Calculated properties

At the DSH level, CsLaTe2 (R3m, rhombohedral) (uniaxial [11-20] strain of +1.2%) shows a calculated electronic band gap of 2.8 eV. At the HSE06 level, As2BaNi2 (P-3m1, trigonal) shows a calculated electronic band gap of 0.0 eV. As measured, As2BaNi2 (I4/mmm) has a band gap of 0 eV (metallic, no gap). At the r²SCAN level, Cs2H4Mg (I4/mmm, tetragonal) shows a calculated electronic band gap of 3.5 eV. At the HSE06 level, Sc2ZnSb (Amm2) (on the lattice of Y2ZnSb) shows a calculated electronic band gap of 0.0 eV. At the PBEsol level, BeSe4Zn3 (P-43m, cubic) shows a calculated electronic band gap of 1.9 eV. According to PBE0, SnPtS2Se2 (C2/m) has a calculated electronic band gap of 1.7 eV. At the HISS level, OSZn2 (I-42d, tetragonal) shows a calculated electronic band gap of 3.2 eV. In experiments on ZnO0.5S0.5 (alloy), the band gap is 2.6 eV (film). According to optB88-vdW, ordered Ba0.8Ca0.2Te (R-3m, rhombohedral) has a calculated electronic band gap of 1.4 eV. At the GW (G₀W₀@PBE) level, Rb2SeBr4 (I4/mmm) shows a calculated electronic band gap of 3.8 eV. At the HSE06 level, AuCuSi2Sr (I-4m2, tetragonal) (uniaxial [001] strain of +0.8%) shows a calculated electronic band gap of 0.0 eV. At the HSE06 level, strontium tin oxide (Imma, orthorhombic) (sheared by +2.25% between the [010] and [100] axes) shows a calculated electronic band gap of 3.5 eV. Experimentally, unstrained SrSnO3 (perovskite, Pnma) has an optical gap of 4.06 eV. At the rVV10 level, GeSc2Te4 (R-3m, rhombohedral) (biaxially strained by +1.5% in the (0001) plane) shows a calculated electronic band gap of 0.8 eV. According to r²SCAN+rVV10, AgAu2CuIn2 (P-4m2, tetragonal) has a calculated electronic band gap of 0.0 eV. According to r²SCAN+SOC, Al2Ir6Zn3Zr (Immm, orthorhombic) (biaxially strained by -1.5% in the (100) plane) has a calculated electronic band gap of 0.0 eV. At the r²SCAN+D3(BJ)-ATM level, AlCaMgZn2 (I-4m2, tetragonal) (biaxially strained by +0.75% in the (001) plane) shows a calculated electronic band gap of 0.0 eV. According to HSE06, BaPdO3 (P63mc) (-2.4% uniaxial strain along [11-20]) has a calculated electronic band gap of 3.3 eV. According to B1WC, ordered Zr0.5Ti0.5PtSi (P-4m2, tetragonal) has a calculated electronic band gap of 1.9 eV. According to HSE06, La2SrIn (P4/mmm) has a calculated electronic band gap of 0.0 eV. According to HSE06, SnC (R3m) has a calculated electronic band gap of 1.6 eV. According to evGW0@r²SCAN, ordered AgScS1.5Se0.5 (C2, monoclinic) has a calculated electronic band gap of 3.3 eV. At the rev-vdW-DF2 level, RbS2Sc (P63/mmc, hexagonal) shows a calculated electronic band gap of 1.7 eV. At the r²SCAN+SOC level, C2P4Si (Pn-3m, cubic) shows a calculated electronic band gap of 0.0 eV. At the HSE06 level, Y6MoO12 (R-3) (+3% uniaxial strain along [11-20]) shows a calculated electronic band gap of 3.7 eV. At the HSE06 level, Ba2LaO6Ta (C2/m, monoclinic) (external pressure of 10 GPa) shows a calculated electronic band gap of 5.2 eV.